Simulation summary

Within r2SCAN, L10 NiFe (P4/mmm) (started as P4/mmm) is found to have a magnetic moment of 1.8 Bohr magnetons per atom. Experimentally, NiFe (alloy, Fm-3m) has a saturation moment per atom of 1.64 μB (magnetic induction).
Within PBEsol, NiHgF3 (Pm-3m) (spins ferromagnetic) is found to have a magnetic moment of 0.4 Bohr magnetons per atom.
FeCoB2 (P21/m, #11) (ε_biax = +2.4% in the (010) plane) was studied in vdW-DF-C09, where its magnetic moment equals 0.0 Bohr magnetons per atom.
Within r2SCAN, Li5V2Fe5O12 (C2, #5) is found to have a magnetic moment of 0.4 Bohr magnetons per atom.
Within revPBE, PtFeNi2 (Pmmm, #47) (remark: not the ground state) is found to have a magnetic moment of 0.0 Bohr magnetons per atom.
LuFe2O4 (C2/m, #12) ((001) in-plane biaxial strain of +2%, no out-of-plane cell relaxation) was studied in PBE, where its magnetic moment equals 0.0 Bohr magnetons per atom. In the lab, unstrained LuFe2O4 (charge-ordered layered rhombohedral-derived, R-3m) shows a saturation moment per atom of 0.4143 μB (magnetisation).
Within LAK, TiV2NbSe8 (Cmm2, #35) is found to have a magnetic moment of 0.2 Bohr magnetons per atom.
PrLuAgZn (P4mm, #99) was studied in r2SCAN (remark: doubtful), where its magnetic moment equals 0.7 Bohr magnetons per atom.